Calculations on ordered Sn0.5Si0.5O2 (P2) with SevenNet-l3i5+D3(BJ) (machine-learned potential) (remark: without LO-TO splitting) yield a maximum zone-center phonon frequency (no LO-TO splitting) of 1028 1/cm. With r²SCAN+SOC, we obtain for Mo1 N2 Zr1 (P-6m2) (constrained to the HfZrN2 lattice) a DOS within ~0.2 eV of EF of 0.675 states/eV per atom. Calculations on Co2 Mn1 Pb2 Ru1 (P-3m1) (uniaxially strained by -0.75% along [1-100]) with DFT-PBE yield an avg. transverse strain εT of 0.295 %. Calculations on Al1 Hf3 Si3 V1 (Pm) with DFT-PBEsol yield a formation energy from the elements of -0.65 eV per atom. With GLLB-SC, we obtain for Ag1 Ga1 O4 Si1 (I2_12_12_1) (at 3 GPa) an average electron effective mass of 0.40 m_e. Calculations on an atomically thin sheet of Bi1 Cl3 with PBE+D3 yield an IP of 7.80 eV. With MACE-MPA-0 (machine-learned potential), we obtain for GdPt2Si2 (I4/mmm) a formation energy from the elements of -1.04 eV per atom. Calculations on Bi1 S3 Sb1 (C2/m) with PBE+D3(BJ) yield a formation energy from the elements of -0.42 eV per atom. With DFT-r2SCAN, we obtain for S1 Se1 W1 (P-6m2) an average electron effective mass of 0.44 m_e. With PET-OMat-S (machine-learned potential), we obtain for FeSi-type OsSi a volume of 13.8 Å3/atom. Experiment gives it a volume of 13.22 Å³/atom (diffraction). With DFT-r2SCAN, we obtain for Ge1 In1 O7 Sc1 Si1 (P1) an average electron effective mass of 0.45 m_e. With PET-OMat-S (machine-learned potential), we obtain for PdNi6AgIn4 (Pmm2) (remark: without LO-TO splitting) a maximum zone-center phonon frequency (no LO-TO splitting) of 252 1/cm.